Simulation summary

CdPd7Se16O40 [P-1] / HSE06+D3 / average volume per atom 14 Å3/atom
VLi2O3 [C2/m] / DFT (r2SCAN) / average volume per atom 9 Å3/atom
CdPt2Sb [Fm-3m] / r2SCAN+rVV10 / average volume per atom 18 Å3/atom
tellurium(VI) oxide [R-3c], NM calculation / r2SCAN+U / average volume per atom 12 Å3/atom; vs observed: TeO3 (R-3c): volume = 11.35 Å³/atom (diffraction)